rev-vdW-DF2 gives MgSnCd2O4 [Pmm2, No. 25] a theoretical energy gap of 0.90 eV. DFT (r2SCAN) predicts that NbZrBa2O6 [P4/mmm, No. 123] (relaxed from P4/mmm) has a mean atomic volume of 14.3 Å^3/atom. DFT (PBE) gives HgMn2Ge [Pmmm, No. 47] a mean atomic volume of 15.8 Å^3/atom. PET-OMAD-S (machine-learned potential) predicts that SnCu2Ag [P-6m2, No. 187] (biaxially strained by +0.8% in the (0001) plane) has a mean atomic volume of 17.4 Å^3/atom. rev-vdW-DF2 gives SnZnAu2Te4 [I-42m, No. 121] (remark: doubtful: it includes the strain energy of another functional's geometry) a formation energy per atom of -0.06 eV atom⁻¹. PET-OMAD-S (machine-learned potential) gives Lu2CH2 [I-4m2, No. 119] a mean atomic volume of 19.0 Å^3/atom. DFT (PBEsol) predicts that AuBe5-type Cu5Zr has a formation energy per atom of -0.13 eV atom⁻¹. DFT (PBEsol) predicts that HfAu2 [I4/mmm] has a wavenumber of the lowest-lying optical phonon at the Brillouin zone centre (negative if imaginary) of 98.74 1/cm. BLYP predicts that NiS [Fm-3m, No. 225] (biaxially strained by -0.5% in the (001) plane) has a mean atomic volume of 14.2 Å^3/atom. Experimentally, unstrained NiS (R3m) has a volume of 13.96 Å³/atom (diffraction). revTPSS gives half-Heusler CoMnTe a theoretical energy gap of 0.00 eV. DFT (r2SCAN) predicts that SnGeSb4Se8 [Cm] has a mean atomic volume of 29.4 Å^3/atom. GW (G0W0@PBEsol) gives hexagonal AlYO3 [P6_3/mmc, No. 194] a theoretical energy gap of 5.58 eV. DFT (r2SCAN) predicts that SnMo2TiS8 [C2/m, No. 12] (ε_biax = +1.6% in the (001) plane, all other strains zero) has a theoretical energy gap of 0.00 eV. HSE06@PBE predicts that GaAl2B3N6 [Cm] has a theoretical energy gap of 5.61 eV. MACE-MPA-0 (machine-learned potential) gives Al4HgMgO8 [F-43m, No. 216] a Hill shear modulus of 70.83 GPa, a Hill-averaged Young's modulus of 186.5 GPa, a second-order elastic constant C11 of 228.5 GPa, a second-order elastic constant C12 of 140.0 GPa and a second-order elastic constant C44 of 97.11 GPa. SevenNet-l3i5 (machine-learned potential) gives C [Fd-3m, No. 227] a H_V (empirical estimate) of 57.42 GPa, an isotropic aggregate V_P of 16.54 km s⁻¹, a polycrystalline shear wave velocity of 10.42 km s⁻¹ and an elastic Debye temperature θ_D of 1912 K. Experimentally, it has a Knoop hardness of 7000 kgf/mm², or 68.65 GPa (diamond, natural), a longitudinal speed of sound of 17.5 km/s (diamond), a transverse speed of sound of 12.304 km/s (cubic, 0 K) and a Debye temperature of 1860 K (diamond). DFT (PBEsol) gives Pb2SSe [R-3m, No. 166] a formation energy per atom of -0.54 eV atom⁻¹. DFT (r2SCAN) predicts that awaruite (FeNi3) has a mean atomic volume of 10.8 Å^3/atom. As measured, it has a volume of 11.14 Å³/atom (diffraction). DFT (r2SCAN) predicts that cristobalite-type AlPO4 [I-4] has a theoretical energy gap of 6.50 eV. Measurements on AlPO4 (phase not stated) find an optical gap of 8.1 eV. PBE+D3(BJ) gives Al2B2N3As [R3m] (at 2 GPa) a density of electronic states g(E) within roughly 0.2 eV on either side of the Fermi level of 0.096 states/eV per atom. DFT (PBE) gives HfTa3C2N2 [P3m1] (-1.6% uniaxial strain along [0001]) a mean atomic volume of 11.6 Å^3/atom. MACE-MPA-0 (machine-learned potential) gives AlSi2NbO8 [I-4m2, No. 119] (remark: without LO-TO splitting) a top zone-centre optical mode of 1010 1/cm. r2SCAN+rVV10 predicts that P2O3 [Fd-3m] has a theoretical min. direct gap of 4.580 eV. DFT (PBE) gives RbCs2F3 [I4/mmm, No. 139] (remark: without LO-TO splitting) a top zone-centre optical mode of 187 1/cm.